| Compound | Symmetry | Case | experiment | Functional | Result |
|---|---|---|---|---|---|
| ZrNb3Si4 | Pmmm | - | - | DFT-PBEsol | crystallographic density Dx 6.292 g/cm3; average nearest-neighbour interatomic distance 2.606 angstrom; unit-cell edge length a 3.613 angstrom; b lattice parameter 4.648 angstrom; lattice constant c 7.579 angstrom; ⟨dNN⟩ (Nb site, 10-fold coordination) 2.819 angstrom |
| CaSrTi2O6 | P4mm | - | - | DFT-PBEsol | crystallographic density Dx 4.547 g/cm3; average nearest-neighbour interatomic distance 2.031 angstrom; unit-cell edge length a 3.861 angstrom; lattice constant c 7.825 angstrom; ⟨dNN⟩ (Ca site, 12-fold coordination) 2.730 angstrom |
| PdCuIn | P3m1 | - | - | DFT-PBE | crystallographic density Dx 9.658 g/cm3; average nearest-neighbour interatomic distance 2.666 angstrom; unit-cell edge length a 4.372 angstrom; lattice constant c 2.959 angstrom; ⟨dNN⟩ (Pd site, 11-fold coordination) 2.870 angstrom |
| Sc4Fe2InAl | Pmmm | - | - | DFT-PBE | crystallographic density Dx 4.965 g/cm3; average nearest-neighbour interatomic distance 2.787 angstrom; unit-cell edge length a 3.217 angstrom; b lattice parameter 6.434 angstrom; lattice constant c 7.002 angstrom; ⟨dNN⟩ (Fe site, 8-fold coordination) 2.712 angstrom |
| half-Heusler LuPtSb | F-43m | - | a = 6.457 Å (half-Heusler C1b) | DFT-PBE | crystallographic density Dx 11.66 g/cm3; average nearest-neighbour interatomic distance 2.834 angstrom; unit-cell edge length a 6.544 angstrom; ⟨dNN⟩ (Lu site, 4-fold coordination) 2.834 angstrom |
| Ga2NAs | R3m | - | - | DFT-PBEsol | crystallographic density Dx 5.569 g/cm3; average nearest-neighbour interatomic distance 2.094 angstrom; unit-cell edge length a 3.586 angstrom; lattice constant c 18.34 angstrom; ⟨dNN⟩ (N site, 4-fold coordination) 2.102 angstrom |
| Ta2TiC2 | R-3m | - | - | DFT-PBEsol | crystallographic density Dx 11.86 g/cm3; average nearest-neighbour interatomic distance 2.151 angstrom; unit-cell edge length a 3.093 angstrom; lattice constant c 21.98 angstrom; ⟨dNN⟩ (Ti site, 6-fold coordination) 2.187 angstrom |
| L12 HfRh3 | - | -1.2% biaxial strain in the (001) plane | - | DFT-r2SCAN | crystallographic density Dx 13.64 g/cm3; average nearest-neighbour interatomic distance 2.735 angstrom; d_min(Hf–first shell) 2.735 angstrom; distance from Hf to its farthest first-shell neighbor 2.769 angstrom; strain along the (001) plane normal 1.217 % |
| rutile-type nickel fluoride | - | - | density = 4.72 g/cm³ (pycnometry in benzene), a = 4.651, c = 3.084 Å (tetragonal) | DFT-PBEsol | crystallographic density Dx 4.929 g/cm3; average nearest-neighbour interatomic distance 1.981 angstrom; unit-cell edge length a 4.629 angstrom; lattice constant c 3.041 angstrom; ⟨dNN⟩ (Ni site, 6-fold coordination) 1.991 angstrom |
| In2GaAlAs4 | Fmm2 | - | - | DFT-PBE | crystallographic density Dx 4.915 g/cm3; average nearest-neighbour interatomic distance 2.533 angstrom; unit-cell edge length a 8.423 angstrom; b lattice parameter 16.88 angstrom; lattice constant c 11.90 angstrom |
| Cd5ZnO6 | Amm2 | - | - | DFT-r2SCAN | crystallographic density Dx 6.834 g/cm3; average nearest-neighbour interatomic distance 2.157 angstrom; unit-cell edge length a 4.708 angstrom; b lattice parameter 3.749 angstrom; lattice constant c 19.92 angstrom; ⟨dNN⟩ (Cd site, 5-fold coordination) 2.273 angstrom |
| In4B4As3P5 | Pmm2 | - | - | DFT-PBEsol | crystallographic density Dx 4.967 g/cm3; average nearest-neighbour interatomic distance 2.195 angstrom; unit-cell edge length a 3.605 angstrom; b lattice parameter 3.637 angstrom; lattice constant c 22.49 angstrom; ⟨dNN⟩ (P site, 2-fold coordination) 2.082 angstrom |
| Cd4Si3GeN8 | P1 | - | - | DFT-r2SCAN | crystallographic density Dx 6.106 g/cm3; average nearest-neighbour interatomic distance 1.881 angstrom; unit-cell edge length a 5.301 angstrom; b lattice parameter 5.442 angstrom; lattice constant c 6.774 angstrom; ⟨dNN⟩ (Cd site, 4-fold coordination) 2.281 angstrom |
| cadmium oxide | Fm-3m | - | density = 8 g/cm³, a = 4.696 Å (diffraction) | PBE+D3(BJ) | crystallographic density Dx 8.018 g/cm3; average nearest-neighbour interatomic distance 2.369 angstrom; unit-cell edge length a 4.738 angstrom; minimum distance from Cd to any other atom 2.369 angstrom |
| ordered Cs0.5Rb0.5Br | P4/mmm | - | - | DFT-PBEsol | crystallographic density Dx 4.322 g/cm3; average nearest-neighbour interatomic distance 3.614 angstrom; unit-cell edge length a 5.902 angstrom; lattice constant c 4.171 angstrom; ⟨dNN⟩ (Br site, 8-fold coordination) 3.614 angstrom |
| Al6PAs2Sb3 | P3m1 | - | - | DFT-PBEsol | crystallographic density Dx 3.847 g/cm3; average nearest-neighbour interatomic distance 2.509 angstrom; unit-cell edge length a 4.157 angstrom; lattice constant c 20.42 angstrom; ⟨dNN⟩ (Al site, 4-fold coordination) 2.551 angstrom |